Computed values

- W2ZnO6 [P2_1/c]: r²SCAN formation energy -2.09 eV/atom
- Al7Ti3C2 [P-3m1]: r²SCAN formation energy -0.39 eV/atom
- Al4Ti6C7 [P-6m2]: r²SCAN formation energy -0.68 eV/atom
- WPdAg2S4 [P-42m]: HSE formation energy -0.38 eV/atom
- Al2BeSiN4 [I-4]: r²SCAN formation energy -1.48 eV/atom
- dry ice (carbon dioxide): rev-vdW-DF2 formation energy -1.37 eV/atom
- ZnTiN2 [P3m1]: r²SCAN formation energy -1.02 eV/atom
- Ti7Be4PbSr6BaO26 [Cm]: r²SCAN formation energy -3.22 eV/atom
- BiIn7Sb2Te6 [P1]: HSE formation energy -0.35 eV/atom
- InY2Te4 [R-3m]: optB86b-vdW formation energy -1.04 eV/atom
- Ac4Si3 [I-43d]: HSE formation energy -0.64 eV/atom
- Bi2GaBa2P2 [Cccm]: r²SCAN+rVV10 formation energy -0.79 eV/atom
- MgNaN [R3m]: r²SCAN+rVV10 formation energy -0.36 eV/atom
- Mn3HF5 [Cmmm]: r²SCAN+U formation energy -2.44 eV/atom
- SnNiMn [Cmcm]: r²SCAN formation energy -0.18 eV/atom
- ε-cobalt monosilicide: r²SCAN formation energy -0.47 eV/atom [measured: formation enthalpy = -94.59 kJ/mol (298 K, Knudsen effusion mass spectrometry)]